Simulation summary

Compound & Symmetry & System & Theory & Theoretical energy gap [eV] & expt. \\
\hline
MoSSe & #186 & +1.5% biaxial strain in the (0001) plane & HSE06@PBE & 1.09 & MoSSe (P3m1): optical gap 1.68 eV (film, 1 layer, photoluminescence) \\
MgScS₂I & #119 & on the lattice of MgScSe2I & HSE & 2.89 & - \\
CuSn & #191 & -1.2% biaxial strain in the (0001) plane & GGA-PBEsol & 0.00 & - \\
MgCd₄O₅ & #8 & - & HSE06@PBE & 1.42 & - \\